Calculations on L10 iron platinum in P4/mmm, #123 with DFT-PBE yield a cell parameter a of 2.726 angstrom, a cell length c of 3.767 angstrom, a mass per unit volume of 14.89 g cm⁻³, a mean NN distance of 2.695 angstrom, a shortest center-to-vertex distance in the Fe coordination polyhedron of 2.695 angstrom and a distance from Fe to its farthest first-shell neighbor of 2.726 angstrom. In experiments on FePt (P4/mmm), a = 2.719, c = 3.722 Å (ordered FePt, small tetragonal cell). In experiments on FePt (tetraferroplatinum, tetragonal, P4/mmm), the density is 15.16 g/cm³.
Calculations on hexagonal barium titanium sulfide in P63/mmc, #194 (at a pressure of 4.5 GPa) with DFT-PBE yield a cell parameter a of 6.583 angstrom, a cell length c of 5.698 angstrom, a mass per unit volume of 4.370 g cm⁻³, a mean NN distance of 2.586 angstrom, a shortest center-to-vertex distance in the S coordination polyhedron of 2.409 angstrom and a distance from S to its farthest first-shell neighbor of 2.409 angstrom. Measurements on BaTiS3 (2H-BaNiO3 type, P63/mmc) at ambient pressure find a = 6.743, c = 5.832 Å.
Calculations on L12 PdAu3 in Pm-3m with DFT-PBE yield a cell parameter a of 4.100 angstrom, a mass per unit volume of 16.80 g cm⁻³ and a mean NN distance of 2.899 angstrom.
Calculations on Sn2In4Au3 in P-3m1, #164 (uniaxially strained by +0.75% along [0001]) with DFT-r2SCAN yield a cell parameter a of 4.641 angstrom, a cell length c of 11.70 angstrom, a mass per unit volume of 9.792 g cm⁻³, a mean NN distance of 2.859 angstrom, a shortest center-to-vertex distance in the Sn coordination polyhedron of 2.879 angstrom and a distance from Sn to its farthest first-shell neighbor of 2.887 angstrom.
Calculations on NaCuHfSe3 in Pnma (+1.2% uniaxial strain along [001]) with DFT-PBEsol yield a cell parameter a of 13.40 angstrom, a b-axis length of 3.787 angstrom, a cell length c of 10.27 angstrom, a mass per unit volume of 6.396 g cm⁻³, a mean NN distance of 2.594 angstrom and a shortest center-to-vertex distance in the Se coordination polyhedron of 2.422 angstrom. Measurements on NaCuHfSe3 (Pnma) find a = 13.46, b = 3.828, c = 10.247 Å (diffraction, on the paper's own axes).
Calculations on NbTi2Ge6 in C222, #21 ((010) in-plane biaxial strain of -2%) with DFT-r2SCAN yield a cell parameter a of 4.844 angstrom, a b-axis length of 8.625 angstrom, a cell length c of 6.635 angstrom, a mass per unit volume of 7.481 g cm⁻³, a mean NN distance of 2.621 angstrom and a shortest center-to-vertex distance in the Ge coordination polyhedron of 2.613 angstrom.
With PBE+D3(BJ), we obtain for monoclinic indium monoselenide in C2/m, #12 (at a pressure of 1.5 GPa) a cell parameter a of 11.94 angstrom, a b-axis length of 4.121 angstrom, a cell length c of 4.293 angstrom, a mass per unit volume of 6.532 g cm⁻³, a mean NN distance of 2.669 angstrom and a shortest center-to-vertex distance in the Se coordination polyhedron of 2.669 angstrom. In experiments on InSe (phase not stated) at ambient pressure, the density is 5.55 g/cm³.
Calculations on CdSnO2 in Pm with rev-vdW-DF2 yield a cell parameter a of 3.814 angstrom, a b-axis length of 3.659 angstrom, a cell length c of 5.297 angstrom, a mass per unit volume of 6.080 g cm⁻³, a mean NN distance of 2.141 angstrom and an angle β between the conventional lattice vectors a and c of 103.5 deg.
Calculations on tungsten disulfide in P63/mmc, #194 with PBE+D3(BJ) yield a cell parameter a of 3.153 angstrom, a cell length c of 12.13 angstrom, a mass per unit volume of 7.888 g cm⁻³, a mean NN distance of 2.408 angstrom, a shortest center-to-vertex distance in the S coordination polyhedron of 2.408 angstrom and a distance from S to its farthest first-shell neighbor of 2.408 angstrom. Experiment gives it a = 3.153, c = 12.323 Å (2H, X-ray diffraction) and a density of 7.6 g/cm³.
Calculations on FeNbO2F2 in Imma with PBE+U yield a cell parameter a of 5.519 angstrom, a b-axis length of 10.31 angstrom and a cell length c of 5.257 angstrom.
With DFT-PBE, we obtain for In4AsPSb2 in Pm, #6 (uniaxially strained by +1% along [100]) a cell parameter a of 6.391 angstrom, a b-axis length of 4.475 angstrom, a cell length c of 8.986 angstrom, a mass per unit volume of 5.225 g cm⁻³, a mean NN distance of 2.684 angstrom and a shortest center-to-vertex distance in the In coordination polyhedron of 2.595 angstrom.
With DFT-r2SCAN, we obtain for RuTaSi in Ima2, #46 ((001) in-plane biaxial strain of +1%) a cell parameter a of 7.335 angstrom, a b-axis length of 11.26 angstrom, a cell length c of 6.412 angstrom, a mass per unit volume of 11.67 g cm⁻³, a mean NN distance of 2.518 angstrom and a shortest center-to-vertex distance in the Ta coordination polyhedron of 2.571 angstrom. Experiment gives RuTaSi (orthorhombic TiFeSi type, Ima2) a = 7.132, b = 11.292, c = 6.547 Å (300 K, powder XRD, on the paper's own axes).
With DFT-PBE, we obtain for MoLu2N2O2 in P-6m2, #187 (at a pressure of 2.5 GPa) a cell parameter a of 3.326 angstrom, a cell length c of 9.613 angstrom, a mass per unit volume of 9.123 g cm⁻³, a mean NN distance of 2.149 angstrom and an average distance from the Lu site to its 6 nearest neighbors of 2.342 angstrom.
Calculations on NbHf3O8 in P-4m2, #115 with DFT-PBE yield a cell parameter a of 3.596 angstrom, a cell length c of 10.43 angstrom, a mass per unit volume of 9.311 g cm⁻³, a mean NN distance of 2.062 angstrom, a shortest center-to-vertex distance in the Hf coordination polyhedron of 2.067 angstrom and a distance from Hf to its farthest first-shell neighbor of 2.068 angstrom.
Calculations on A-type gadolinium oxide (uniaxially strained by -3% along [11-20]) with DFT-PBEsol yield a cell parameter a of 3.743 angstrom, a cell length c of 5.877 angstrom, a mass per unit volume of 8.683 g cm⁻³, a mean NN distance of 2.282 angstrom, a shortest center-to-vertex distance in the O coordination polyhedron of 2.223 angstrom and a distance from O to its farthest first-shell neighbor of 2.719 angstrom. Experiment gives unstrained Gd2O3 (phase not stated) a density of 7.41 g/cm³ (theoretical density).
With DFT-PBEsol, we obtain for Ti2NbHfO8 in Cmm2, #35 (at a pressure of 2.5 GPa) a cell parameter a of 6.592 angstrom, a b-axis length of 6.661 angstrom, a cell length c of 6.064 angstrom, a mass per unit volume of 6.175 g cm⁻³, a mean NN distance of 1.973 angstrom and a shortest center-to-vertex distance in the O coordination polyhedron of 1.932 angstrom.